UN2 (Fm-3m): theory against experiment

Density: calculated: PBE 12.02 g/cm³; HSE06 12.46 g/cm³; r2SCAN+rVV10 12.2 g/cm³; r²SCAN 12.12 g/cm³ | experiment: 11.73 g/cm³ (cubic, theoretical (full) density); 11.799 g/cm³ (X-ray density)
Volume: calculated: PBEsol 11.89 Å³/atom; HSE06 11.82 Å³/atom; r2SCAN+rVV10 12.07 Å³/atom; r²SCAN 12.15 Å³/atom; PET-OMat-S (machine-learned potential) 12.21 Å³/atom; LDA+SOC 11.65 Å³/atom; TM 12.01 Å³/atom; PBE 12.25 Å³/atom | experiment: 12.48 Å³/atom (diffraction); 12.40 Å³/atom (diffraction)
Lattice constant a: calculated: PBEsol 5.225 Å; r²SCAN 5.264 Å; HSE06 5.215 Å | experiment: 5.31 Å (CaF2 type, X-ray diffraction); 5.32 Å (cF12); 5.299 Å (C1); 5.301 Å (CaF2 type)